Simulation summary

Compound, Symmetry, System, Theory, Remark, Theoretical Eg^dir [eV], experiment
BaV2O6·H2O, P212121, -, HSEsol, -, 4.94, -
tetragonal barium titanium oxide, -, -, r2SCAN0, -, 4.88, "smallest direct gap = 3.13 eV (tetragonal, single crystal, 298 K, from k^2 extrapolation, optical absorption edge)"
YCd4O(BO3)3, Cm, -, PBE0, -, 4.63, -
cyclohexasulfur (sulphur), -, -, RPBE, it relaxed far from the starting structure, 2.66, -
Fe2GeO4 (iron orthogermanate), Fd-3m, cell and ions relaxed in r2SCAN+U, LAK, -, 0.53, "optical gap = 2.3 eV (spinel, single crystal, approximate, optical absorption edge)"
Na3Sn2ClF6, R-3c, -, revPBE, -, 3.75, -
scheelite-type PbWO4, I41/a, -, "HSE06, corrected for spin-orbit coupling", -, 4.41, band gap = 3.9 eV (scheelite)
quartz-type gallium orthoarsenate, -, -, HSE06, -, 5.54, -
rock-salt scandium mononitride, Fm-3m, -, PBE0, -, 2.65, smallest direct gap = 2.1 eV (rock-salt)
monticellite (calcium magnesium orthosilicate), Pnma, -, r2SCANh, -, 6.37, -
RbBa2P5O15, Pc, -, revTPSS, -, 5.63, -
BaNd2ZnO5, I4/mcm, -, PBE0, 4f levels left out, 5.48, -
B6P, R-3m, on the r2SCAN structure, HSE06 with spin-orbit coupling, -, 3.48, -
BGO (BGO), -, geometry optimized with r2SCAN, HSE06, -, 4.99, "band gap = 4.1 eV (eulytite, 298 K, approximate)"
Rh2S3 (rhodium sesquisulfide), Pbcn, -, r2SCANh, -, 1.10, "band gap = 0.8 eV (orthorhombic, thermal gap)"
CsInCl3, I4/m, after r2SCAN+rVV10 structural relaxation, PBE0, -, 3.35, "optical gap = 3.0 eV (charge-ordered distorted double perovskite, 300 K, optical absorbance)"
monoclinic hafnium dioxide, -, -, HSE06+D3, -, 5.83, "smallest direct gap = 5.61 eV (monoclinic, powder, 300 K, diffuse reflectance)"
K2ZnSn2Se6, P4/ncc, -, PBE0, -, 3.33, -
In2Te3 (diindium tritelluride), Imm2, after r2SCAN+rVV10 structural relaxation, HSE06, -, 0.97, In2Te3 (F-43m): smallest direct gap = 1.14 eV (298 K)
calcite-type FeBO3, R-3c, -, r2SCAN+D4, -, 1.78, -
Cs2AgSbCl6 double perovskite, Fm-3m, -, PBE0, -, 3.97, -
Pb5S2I6, C2/m, on the r2SCAN+rVV10 structure, LC-ωPBE, -, 6.76, band gap = 1.73 eV (diffuse reflectance)
Re2O7, P212121, -, HSE06+D3, D3 may have made this false, 4.36, -
Ag8GeS6, Pna21, on the r2SCAN structure, an optimally tuned hybrid with spin-orbit coupling, -, 1.72, "band gap = 1.39 eV (single crystal, photocurrent quantum yield spectra)"
SrGa2S4, Fddd, -, r2SCANh, -, 3.95, -
ordered scheelite-type bismuth iron molybdate, -, -, PBE0, -, 4.41, -
RbPb2Br5, I4/mcm, on the r2SCAN+rVV10 structure, PBE0, -, 4.64, "optical gap = 3.51 eV (tetragonal layered, powder, optical absorption spectroscopy)"
sperrylite (platinum diarsenide), -, -, r2SCANh, -, 1.55, -
NaCl-type tin monotelluride, -, geometry optimized with r2SCAN, QSGW with the vertex, -, 0.36, band gap = 0.18 eV (rock salt)
OsGe2 (osmium digermanide), C2/m, -, r2SCANh, -, 0.83, -
rhombohedral caesium germanium chloride, -, after r2SCAN+rVV10 structural relaxation, CAM-B3LYP, -, 5.14, -
wurtz-stannite AgCd2GaS4, -, geometry optimized with r2SCAN, DD-RSH-CAM with spin-orbit coupling, -, 2.81, "band gap = 2.28 eV (single crystal, 297 K, optical absorption edge)"